First-principles data

We ran r2SCAN+SOC on IrPtAg2Al4 in P4mm and found that its cell volume per atom is 15.1 Å^3/atom. In the lab, FeAl (Pm-3m) shows an ordered moment of 0 μB (for Fe). We ran PBEsol on FeAl in Pm-3m and found that its DOS within ~0.2 eV of E_F is 1.123 states/eV per atom, its average band velocity magnitude at E_F is 3.144 10⁵ m/s, its spin polarization around the Fermi energy is -72.74 %, its largest local magnetic moment (spin contribution) is 0.686 μ_B and its energy relative to the Pnma phase is -79.22 meV per atom. When La2Ir3CdSi4 in P-4m2 (at 1.5 GPa) is calculated with r²SCAN, the cell volume per atom is 18.4 Å^3/atom. We ran PBEsol on UCdO4 in R-3m (+3% biaxial strain in the (0001) plane) and found that its lowest optical phonon frequency at Γ (imaginary shown as negative) is 86.09 cm^-1, its mean electronic dielectric constant ε_∞ is 7.144, its orientationally averaged refractive index in the long-wavelength limit is 2.673 and its optical birefringence (extraordinary minus ordinary) is -0.274. When Ir8Ni in I4/mmm is calculated with SevenNet-l3i5 (machine-learned potential), the Voigt–Reuss–Hill shear modulus is 115.1 GPa, the E_Hill is 309.2 GPa, the elastic tensor component C11 is 523.6 GPa, the elastic tensor component C12 is 188.7 GPa, the elastic tensor component C13 is 277.0 GPa and the elastic tensor component C33 is 426.0 GPa. We ran r2SCAN+D3(BJ) on Sc2OIBr in C2/m and found that its theoretical minimum vertical band gap is 0.242 eV. We ran r2SCAN+rVV10 on LaTiNO2 in I212121 and found that its cell volume per atom is 12.2 Å^3/atom. We ran HSE06+D3 on SiP2O6F2 in P-3 (+0.75% biaxial strain in the (0001) plane) and found that its a is 4.785 Å, its lattice parameter c is 6.490 Å, its density ρ is 2.890 g/cm3, its average nearest-neighbor distance ⟨d_NN⟩ is 1.531 Å, its shortest Si–neighbor distance in the first coordination shell is 1.759 Å and its longest center-to-vertex distance in the Si coordination polyhedron is 1.759 Å. When LaRu2In2B in P4/mmm is calculated with LDA, the DOS within ~0.2 eV of E_F is 0.359 states/eV per atom. We ran PBEsol on Mn3B in Pnma (remark: doubtful: two programs disagree under PBEsol) and found that its reflectance R at λ = 589 nm is 65.64 %, its optical constant k at λ = 589 nm is 4.600 and its optical constant k at λ = 193 nm is 2.212. We ran PBEsol+DMFT on HfMn2Ag3 in P4/mmm and found that its largest long-lived d-shell local moment in the paramagnetic state is 3.765 μ_B and its instantaneous d-shell moment (maximum over sites) is 3.853 μ_B. When C6H16B2Cl4N2 in P-1 (+1.5% biaxial strain in the (001) plane) is calculated with HSE06+D3, the a is 6.507 Å, the b lattice parameter is 7.044 Å, the lattice parameter c is 7.773 Å, the density ρ is 1.522 g/cm3, the average nearest-neighbor distance ⟨d_NN⟩ is 1.247 Å and the shortest C–neighbor distance in the first coordination shell is 1.084 Å. We ran HSE06 on W2Co3PtNi2 in Pmm2 (-0.75% uniaxial strain along [001]) and found that its DOS within ~0.2 eV of E_F is 0.438 states/eV per atom, its strain-induced change in total energy is 0.463 meV per atom and its longitudinal stress in uniaxial tension (+) or compression (−) is -1.958 GPa. We ran r²SCAN on Rb2TeCl4Br2 in I4/mmm (+0.8% uniaxial strain along [110]) and found that its directionally averaged hole effective mass (harmonic mean) is 1.301 m0, its strain-induced change in total energy is 0.054 meV per atom and its longitudinal stress in uniaxial tension (+) or compression (−) is 0.122 GPa. We ran HSE06 on Zr2ZnAl in P4/mmm and found that its cell volume per atom is 18.8 Å^3/atom. When MoReS4 in Pmmn is calculated with LDA, the DOS within ~0.4 eV of E_F is 0.437 states/eV per atom. When Y6Fe4AgAu in I4/mmm is calculated with MACE-MPA-0 (machine-learned potential) (remark: without LO-TO splitting), the highest-frequency Γ mode without LO–TO splitting is 144 cm^-1. We ran LDA on Hg5Cu3 in P4/mmm (remark: doubtful: it relaxed to a cell whose proportions differ from the given one's by over 8%) and found that its DOS within ~0.2 eV of E_F is 0.274 states/eV per atom. When BaIn2O4 in P21/m is calculated with r²SCAN, the electron effective mass is 0.34 m0. When La4ScSbSe2 in P2/m (on the lattice of La4BiSbSe2) is calculated with HSE06, the DOS within ~0.2 eV of E_F is 0.635 states/eV per atom. We ran r2SCAN+D3(BJ) on ZrO5 in Cmcm and found that its cell volume per atom is 13.2 Å^3/atom. We ran LDA on ZrIr7 in Fm-3m and found that its DOS within ~0.2 eV of E_F is 0.706 states/eV per atom, its Voigt–Reuss–Hill shear modulus is 211.5 GPa, its E_Hill is 530.1 GPa, its elastic tensor component C11 is 560.0 GPa, its elastic tensor component C12 is 256.9 GPa and its elastic tensor component C44 is 264.5 GPa. We ran optB86b-vdW on YAP (YAlO3) (+2% biaxial strain in the (100) plane) and found that its theoretical bandgap energy is 5.42 eV. When PtPdLiGa in P4mm is calculated with PBEsol, the lowest optical phonon frequency at Γ (imaginary shown as negative) is 103.8 cm^-1. We ran vdW-DF-C09 on HfTaNb2S8 in C2/m (+2% biaxial strain in the (100) plane) and found that its DOS within ~0.4 eV of E_F is 0.420 states/eV per atom. When Ti3TaAl2C2 in P3m1 (+1.5% biaxial strain in the (10-10) plane) is calculated with PET-OMAD-S (machine-learned potential), the cell volume per atom is 14.0 Å^3/atom. When La2Li3AlGa4 in P-4m2 is calculated with HSE06 (remark: doubtful: it includes the strain energy of another functional's geometry), the ΔH_f is -0.49 eV/atom. We ran PET-MAD-S 1.6 (machine-learned potential) on Ga3Al2As5 in I-4m2 (+1.5% uniaxial strain along [100]) and found that its strain-induced change in total energy is 1.485 meV per atom and its longitudinal stress in uniaxial tension (+) or compression (−) is 1.458 GPa. We ran HSE06 on Hf5Bi4 in I4/m (+1.6% biaxial strain in the (001) plane, other dimensions held) and found that its theoretical bandgap energy is 0.00 eV. When NbSBr2 in C2 is calculated with HSE06+D3, the theoretical bandgap energy is 1.73 eV. We ran TM on ordered Sn0.1875Ge0.75Si0.0625 in R3m (+1.6% biaxial strain in the (0001) plane) and found that its theoretical bandgap energy is 0.00 eV. When Ti2Zn3Rh3 in R-3m is calculated with PBEsol, the cell volume per atom is 13.9 Å^3/atom.